In2S3 (space group Pbcn, orthorhombic) | a learned potential, at 300 K with vibrations, on a structure that the potential relaxed and DFT didn't | volume at 300 K with vibrations by a learned potential 21.13 Å³ per atom; vs measured: In2S3 (R-3c): volume 21.83 Å³/atom (diffraction)